When the (1 3 0) facet of Au1 Ba1 Te3 Y1 (space group Cmcm) is calculated with r²SCAN+rVV10, the surface energy is 0.49 J/m2.

We ran HSE06 on O14 Rb3 V5 (space group P31m) and found that its calculated least direct gap is 3.57 eV.

When Al1 In1 Rh2 (space group Fm3̄m) is calculated with r²SCAN+rVV10, the magnetic moment is 0.00 μB/atom.

We ran r²SCAN+rVV10 on K3SbO (space group P3m1) and found that its shear modulus is 7 GPa and its Young's modulus is 17 GPa.

When MoPo2O7 (space group P21/c) is calculated with HSE06, the calculated least direct gap is 3.78 eV and the calculated band gap with spin-orbit coupling is 3.53 eV.

We ran HSE06 on Na1 O8 Re1 Sr1 W1 (space group I4̄) and found that its calculated least direct gap is 4.78 eV, its density is 5.75 g/cm³ and its energy above competing phases is 29 meV/atom.

When Hf7Nb2N9 (space group Fm-3m) is calculated with PBEsol, the volume is 11.2 Å³/atom.

When La2OTe2 (space group Ibam) (temperature: 1300, phases: crystal) is calculated with r2SCAN, the volume of the crystal at 1300 K, by ab initio dynamics is 30.44 Å³ per atom.

When Al1 Ca1 La1 N4 Si1 (space group P2₁) is calculated with an estimate of Ce³⁺'s light (PBEsol ΔSCF and a learned potential's force constants), the estimated Stokes shift of Ce³⁺ is 0.22 eV and the estimated width of each of Ce³⁺'s two emission bands at 300 K is 196 meV.

When Ga1 W2 (space group Cmcm) is calculated with a learned potential, on a structure that the potential relaxed and DFT didn't, the volume by a learned potential, on a structure that it relaxed and DFT didn't is 16.31 Å³ per atom, the formation energy by a learned potential, on a structure that it relaxed and DFT didn't is 0.163 eV per atom and the energy above rivals by a learned potential, on a structure that it relaxed and DFT didn't is 202 meV per atom.

We ran HSE06 on Al8 O48 Os1 W11 (space group P1) and found that its calculated band gap is 2.73 eV.

We ran r²SCAN+rVV10 on F6 Mg1 Ni1 (space group R3̄) and found that its density is 3.84 g/cm³, its energy above competing phases is -81 meV/atom and its cohesive energy is 4.04 eV/atom.

When As1 Au2 Ga1 Ge3 (space group Pmma) is calculated with r2SCAN, the density is 8.32 g/cm³, the energy above competing phases is 64 meV/atom, the cohesive energy is 3.52 eV/atom and the states at Fermi level is 0.20 per eV per atom.

We ran r²SCAN, against HSE06's band edges on P_S in Be2 Mg1 S3 (space group R3m) and found that its defect's donor level, below the conduction-band bottom is 2.37 eV, its defect's deepest level, from the nearer band edge is 1.63 eV, its defect's acceptor level, above the valence-band top is 1.93 eV, its defect's classical barrier to capture is 0.62 eV and its peak energy of the acceptor's emission is 1.28 eV.

When Te_I in Cs1 I7 Zn3 (space group P3m1) is calculated with the study of a defect (r²SCAN+rVV10, against HSE06's band edges, with one trapped carrier's self-interaction removed), the defect's formation energy in mid-gap, under the growth that favours it is 0.14 eV.

When the (0001) facet of gallium orthovanadate (space group R3̄) is calculated with r²SCAN+rVV10, the semilocal ionisation energy is 9.38 eV and the semilocal electron affinity is 6.26 eV.

When Be2 H6 Ru1 (space group R3̄) is calculated with r2SCAN, the volume is 7.7 Å³/atom.

We ran HSE06 on Ag2HfI2Cl4 (space group P2/c) (carriers: holes) (remark: or more) and found that its hole mass in HSE06, in the heaviest direction is 50 mₑ.

When CsDyRu4Ge2As2 (space group P4/mmm) is calculated with r2SCAN, the density is 7.77 g/cm³, the energy above competing phases is -6 meV/atom and the states at Fermi level is 0.24 per eV per atom.

We ran PBEsol on ZrTa2 (space group I4/mmm) and found that its volume is 19.1 Å³/atom.

We ran r2SCAN on the (10-11) surface of TiTa4N5 (space group R-3m) and found that its surface energy is 2.70 J/m2.

When As1 S1 Sc1 (space group Cmce) is calculated with r2SCAN, the density is 4.61 g/cm³, the energy above competing phases is 63 meV/atom, the cohesive energy is 4.80 eV/atom and the states at Fermi level is 0.01 per eV per atom.

We ran r2SCAN on As4 Ba1 Cs1 Ir2 Ru2 (space group P4̄m2) and found that its volume is 23.0 Å³/atom.

When the (0001) surface of GaS (space group P-62c) is calculated with r²SCAN+rVV10, the surface energy is 0.10 J/m2.